Simulation summary

Within HSE03, HfSiC₂ (112̄0) (P3m1, #156) (8.3 Å thick) is found to have an electron affinity (EA) of 2.71 eV.

cubic HgTe (1 1 0) (F4̄3m, #216) (4.6 Å thick) was studied in HSE06, where its electron affinity (EA) equals 3.40 eV. In experiments on HgTe (F-43m), the electron affinity is 5.5 eV.

Within HSE06@PBE, ordered Mg₀.₅Cd₀.₅O (1 1 0) (P4/mmm, #123) (4.6 Å thick) is found to have an electron affinity (EA) of 3.62 eV.

Within LDA, the (11-20) surface of TlInS2-III (P63/mmc) (7.7 Å film) is found to have an electron affinity (EA) of 4.18 eV.

Within PBEsol, NaCl-type NaBr (1 1 0) (8.4 Å thick) is found to have an electron affinity (EA) of 2.35 eV. In experiments on NaBr (Fm-3m), the electron affinity is 0.4 eV (experimental parameter quoted from the review by Poole et al.).

Pb₆S₃Se₂Te (1 0 0) (C2/m, #12) (19.2 Å thick) was studied in PBE, where its electron affinity (EA) equals 4.00 eV.

Within PBE0@PBE, a freestanding sheet of γ-GaSe (1 ML) is found to have an electron affinity (EA) of 3.16 eV. Measurements on GaSe (phase not stated) find an electron affinity of 3.35 eV.

Within rev-vdW-DF2, a sheet of ZrSn2S3Se3 (Cm) (2 layers) (remark: doubtful) is found to have an electron affinity (EA) of 5.72 eV.

Within PBEsol, α-NaVO₃ (0 0 1) (5.5 Å thick) is found to have an electron affinity (EA) of 4.12 eV.

Within PBE+D3(BJ), the (11-20) surface of GaAlN2 (P3m1) (6.3 Å film) is found to have an electron affinity (EA) of 3.53 eV.

Arsenic at the bismuth position in a sheet of BiSbSe₃ (1 out of 7) was studied in PBEsol, where its electron affinity (EA) equals 5.01 eV.

Within PBE+D3(BJ), a sheet of MgZnCl4 (P2/m) (2 layers) is found to have an electron affinity (EA) of 3.40 eV.